Calculated properties

Crystal & Symmetry & System & Theory & Volume [Å³ per atom] & experimental value \\
\hline
SrTi2SnO6 & P4/mmm & - & DFT-r2SCAN & 12.0 & - \\
MoTaSe4 & P-6m2 & - & optB88-vdW & 22.3 & - \\
CdZnSn2O6 & R3 & -2.25% biaxial strain in the (10-10) plane & DFT-PBEsol & 11.9 & - \\
In3AsSb2 & Imm2 & - & DFT-PBEsol & 32.4 & - \\
Co & Im-3m & - & DFT-r2SCAN & 11.1 & Co (Fm-3m): volume 11.17 Å³/atom (diffraction) \\
Ta2Al3N3O4 & I-4m2 & - & DFT-r2SCAN & 11.8 & - \\
NbTi4N5 & R-3m & +1.6% uniaxial strain along [0001] & PET-OMat-S (machine-learned potential) & 10.0 & - \\
AlGaP2 & R3m & +1.5% uniaxial strain along [1-100] & DFT-PBE & 21.0 & - \\
AlFe & Pm-3m & -2% uniaxial strain along [001] & RPBE & 12.2 & unstrained AlFe (Pm-3m): volume 12.32 Å³/atom (diffraction) \\
SbFeO2F2 & C2/c & at 6 GPa & DFT-r2SCAN & 12.2 & SbFeO2F2 (C2/c) at ambient pressure: volume 13.15 Å³/atom (293 K, diffraction) \\
AlScN2 & Cm & - & PET-OMat-S+D3(BJ) (machine-learned potential) & 9.8 & - \\
AlScLu2O6 & I4/m & - & SevenNet-0 (machine-learned potential) & 11.1 & - \\
SnHf2GeO8 & Immm & - & DFT-PBE & 12.0 & - \\
Ga3PSb2 & Imm2 & - & PET-OMat-S (machine-learned potential) & 26.6 & - \\
CuPd8Eu3As6 & C2/m & - & PBE+U & 18.8 & - \\
Li4Nb3Ti & Im-3m & -2% biaxial strain in the (111) plane & MACE-MPA-0 (machine-learned potential) & 14.4 & - \\